{"formula": "η-Fe₃Mo₃N", "xc": "r²SCAN", "remark": "metallic, and in good metals electrons carry most of the heat", "B/G": 1.99, "longitudinal elastic wave velocity (v_l) [km/s]": 6.50, "shear wave velocity [km/s]": 3.57, "mean sound speed [km/s]": 3.98, "Debye temperature [K]": 512, "minimum lattice thermal conductivity [W/(m K)]": 1.4}
{"formula": "CaNiIrGe2", "sg": "I-4m2", "xc": "r²SCAN", "average QTAIM charge of Ca [e]": 1.42, "average QTAIM charge of Ni [e]": -0.09, "average QTAIM charge of Ir [e]": -1.04, "average QTAIM charge of Ge [e]": -0.14}
{"formula": "Cr₂ZnF₁₂", "sg": "P-1, triclinic", "xc": "r²SCAN+U+rVV10", "average chromium spin moment with its induced spin polarisation included [μ_B]": 1}
{"formula": "Cr₄MnZnS₈", "sg": "F-43m, cubic", "xc": "HSE06", "theoretical E_g^dir [eV]": 1.85}
{"formula": "Co₃ZnF₈", "sg": "C222, orthorhombic", "xc": "HSE06", "maximum magnitude of the atomic-sphere moment μ(Co) [μ_B]": 2.67}
{"formula": "Ta₄Ba₃O₁₂", "sg": "Im-3m, cubic", "xc": "r²SCAN", "G-modulus [GPa]": 120, "Young modulus [GPa]": 301, "Poisson coefficient": 0.25, "density ρ [g/cm³]": 8.33, "bulk modulus −V(∂P/∂V) [GPa]": 204, "universal anisotropy index (5G_V/G_R + K_V/K_R − 6)": 0.23}
{"formula": "Al₈Sc₃Y", "sg": "P3m1, trigonal", "xc": "r²SCAN", "maximum ρλ over the transport axes [×10⁻¹⁶ Ω m²]": 15.8}
{"formula": "CsTlPuSe3", "sg": "P21/m", "xc": "r²SCAN+rVV10", "hole mass along the b-axis [m_e]": 2.4, "hole mass 13° off the bc-plane normal [m_e]": 4.7, "hole eff. mass (13° from c) [m_e]": 7.0}
{"formula": "TaGdPb₂O₆", "sg": "C2/m, monoclinic", "xc": "r²SCAN", "effective DOS N_v (T = 300 K) [cm⁻³]": 3.2e+19, "splitting between the top valence band and the next same-spin band [eV]": 0.56, "absolute energy difference between the majority- and minority-spin VBMs [eV]": 0.02}
{"formula": "Mn2GaC", "sg": "R3m", "xc": "r²SCAN", "mean Mn Bader volume [Å3]": 10.0, "mean Ga Bader volume [Å3]": 16.0, "mean C Bader volume [Å3]": 9.3}
{"formula": "Ta₆O₁₉Te₂", "sg": "P6₃/m, hexagonal", "xc": "r²SCAN+rVV10", "splitting of the top two valence bands [eV]": 0.00}
{"formula": "Zr₈C₃ON₄", "sg": "R-3m, rhombohedral", "xc": "r²SCAN", "remark": "metallic, and in good metals electrons carry most of the heat", "B/G": 1.48, "longitudinal elastic wave velocity (v_l) [km/s]": 8.13, "shear wave velocity [km/s]": 4.84, "mean sound speed [km/s]": 5.36, "Debye temperature [K]": 689, "minimum lattice thermal conductivity [W/(m K)]": 1.8}
{"formula": "ZrZnGa", "sg": "P63/mmc", "xc": "r²SCAN", "plasma frequency [eV]": 3.98, "Fermi velocity v_F (rms) [×10⁵ m/s]": 5.33, "ρλ [×10⁻¹⁶ Ω m²]": 17.6, "minimum unscreened plasma frequency [eV]": 2.99, "maximum plasma frequency [eV]": 5.45, "resistivity–mean free path product along the best axis [×10⁻¹⁶ Ω m²]": 10.3}
{"formula": "PtRh₂La", "sg": "R-3m, rhombohedral", "xc": "r²SCAN", "average QTAIM charge of La [e]": 1.53, "average QTAIM charge of Rh [e]": -0.41, "average QTAIM charge of Pt [e]": -0.71}
{"formula": "BaMgWF7", "sg": "P21/c", "xc": "r²SCAN+U", "average QTAIM charge of Ba [e]": 1.77, "average QTAIM charge of Mg [e]": 1.79, "average QTAIM charge of W [e]": 2.21, "average QTAIM charge of F [e]": -0.82}
{"formula": "Zn₃Pd₉La", "sg": "C2/m, monoclinic", "xc": "r²SCAN", "absorptive part of the interband relative permittivity at 0.5 eV": 76, "absorptive part of the interband relative permittivity at 0.75 eV": 45, "absorptive part of the interband relative permittivity at 1 eV": 31, "absorptive part of the interband relative permittivity at 1.25 eV": 26, "absorptive part of the interband relative permittivity at 1.5 eV": 25, "absorptive part of the interband relative permittivity at 2 eV": 18}
{"formula": "Sr", "sg": "P63/mmc", "xc": "r²SCAN", "V/N [Å3/atom]": 56.8, "measured": "Sr (Fm-3m): volume = 56.32 Å³/atom (diffraction)"}
{"formula": "TaW", "sg": "Pm-3m", "xc": "r²SCAN", "B_0 [GPa]": 258}
{"formula": "Ga₃Ir₂RuZr₃", "sg": "P-62m, hexagonal", "xc": "r²SCAN", "electron occupation of the 4s subshell per gallium atom": 1.1, "normalized first moment of the occupied Ga 4s projected density of states about E_F [eV]": -6.97, "electron occupation of the 4p subshell per gallium atom": 2.3, "normalized first moment of the occupied Ga 4p projected density of states about E_F [eV]": -3.00}
{"formula": "Ga₃Zn₄AuCa₂", "sg": "P-4m2, tetragonal", "xc": "r²SCAN", "C11 [GPa]": 103, "C12 [GPa]": 34.6, "C13 [GPa]": 61.5, "C33 [GPa]": 107, "C44 [GPa]": 27.3, "C66 [GPa]": 27.0}
{"formula": "In₂PtPd₃Te₆", "sg": "P-3m1, trigonal", "xc": "r²SCAN+rVV10", "spectral reflectance R(λ) at 450 nm [%]": 58, "spectral reflectance R(λ) at 550 nm [%]": 63, "spectral reflectance R(λ) at 633 nm [%]": 63, "spectral reflectance R(λ) at 650 nm [%]": 63}
{"formula": "famatinite-type Cu₃AsSe₄", "xc": "r²SCAN", "plasma frequency [eV]": 1.86, "Fermi velocity v_F (rms) [×10⁵ m/s]": 3.50, "ρλ [×10⁻¹⁶ Ω m²]": 51.4, "minimum unscreened plasma frequency [eV]": 1.70, "maximum plasma frequency [eV]": 1.94, "resistivity–mean free path product along the best axis [×10⁻¹⁶ Ω m²]": 48.3}
{"formula": "SrPt2InSb", "sg": "P21/m", "xc": "r²SCAN", "density of states at the Fermi level with spin-orbit coupling [per eV per atom]": 0.50}
{"formula": "YPd9Ga2", "sg": "P4/mmm", "xc": "r²SCAN", "spectral reflectance R(λ) at 450 nm [%]": 62, "spectral reflectance R(λ) at 550 nm [%]": 56, "spectral reflectance R(λ) at 633 nm [%]": 55, "spectral reflectance R(λ) at 650 nm [%]": 56}